MACE-MPA-0 (machine-learned potential) gives Ta2NbV3Mn6 [Cmmm] a volume of 13 Å³/atom. GGA-PBEsol gives CaCuCN [P4/nmm] a volume of 11 Å³/atom. GGA-PBEsol predicts that Al7As4Sb3 [R3m] has a volume of 25 Å³/atom. r²SCAN predicts that CdSb2PbO6 [No. 146] has a volume of 17 Å³/atom. r²SCAN+rVV10 gives SrNiRuGe2 [No. 119] (ε_biax = +3% in the (001) plane) a volume of 19 Å³/atom. vdW-DF2 gives Rb2Li2HfSe4 [No. 21] a volume of 31 Å³/atom. GGA-PBEsol gives HfW3C2As2 [P3m1] a volume of 14 Å³/atom. r²SCAN+D3(BJ) gives Zn2SiGeSe6 [No. 146] (-0.75% [0001] uniaxial strain) a volume of 22 Å³/atom. PET-OMat-S (machine-learned potential) gives TlAl3P4 [No. 156] a volume of 23 Å³/atom. GGA-PBEsol gives Pb3Hg2Se5 [No. 160] a volume of 34 Å³/atom. r²SCAN predicts that NaHgSbS4 [No. 82] has a volume of 29 Å³/atom. r²SCAN+rVV10 predicts that Bi2CrAlO6 [No. 146] has a volume of 11 Å³/atom. GGA-PBEsol predicts that HfTaCu [No. 107] has a volume of 17 Å³/atom. r²SCAN+D3(BJ)-ATM gives Y3Sc2InN6 [No. 12] a volume of 13 Å³/atom. SCAN+rVV10 gives Zn2SiO4 phase II (external pressure of 9 GPa) a volume of 11 Å³/atom. In the lab, Zn2SiO4 (R-3) at ambient pressure shows a volume of 12.42 Å³/atom (diffraction). GGA-PBEsol gives Mg2IrCu3 [No. 166] a volume of 14 Å³/atom. PET-OMat-S (machine-learned potential) gives Mo2Ru4AgAl [R-3m] a volume of 15 Å³/atom. PET-OMat-S (machine-learned potential) predicts that NbMo3Pd8 [No. 12] has a volume of 15 Å³/atom. r²SCAN+rVV10 gives Cu2HgSnSe2Te2 [No. 42] a volume of 27 Å³/atom. r²SCAN predicts that chalcopyrite AgAlTe2 (external pressure of 2 GPa) has a volume of 30 Å³/atom. As measured, AgAlTe2 (I-42d) at ambient pressure has a volume of 29.31 Å³/atom (diffraction). MS-PBEl gives VPdNi2Ge2 [No. 99] (external pressure of 15 GPa) a volume of 12 Å³/atom. SCC-DFTB (tight binding) predicts that hexagonal diamond Si [No. 194] (ε_biax = -1% in the (11-20) plane) has a volume of 20 Å³/atom. Measurements on unstrained Si (Fd-3m) find a volume of 20.02 Å³/atom (298 K, diffraction). optPBE-vdW gives Ti3C [No. 65] a volume of 15 Å³/atom. r²SCAN predicts that NiSn4 [No. 139] (ε_biax = -1.2% in the (001) plane) has a volume of 23 Å³/atom. GGA-PBEsol predicts that TiTaNbAl [No. 216] has a volume of 17 Å³/atom. rSCAN predicts that TiSiC2 [No. 160] (-1% [0001] uniaxial strain) has a volume of 12 Å³/atom. GFN1-xTB (tight binding) predicts that hcp Rh [No. 194] has a volume of 14 Å³/atom. In experiments on Rh (Fm-3m), the volume is 13.75 Å³/atom (diffraction). SOGGA gives akimotoite (MgSiO3) [R-3] (+3% uniaxial strain along [0001]) a volume of 9 Å³/atom. Experiment gives unstrained MgSiO3 (R-3) a volume of 8.75 Å³/atom (diffraction). r²SCAN gives K3NaO2 [No. 115] a volume of 20 Å³/atom. vdW-DF-cx predicts that CaHfO3 [No. 148] has a volume of 13 Å³/atom. SCAN predicts that RuIrNiAl3 [No. 156] has a volume of 13 Å³/atom. r²SCAN gives RbK2ReO4 [No. 82] a volume of 19 Å³/atom.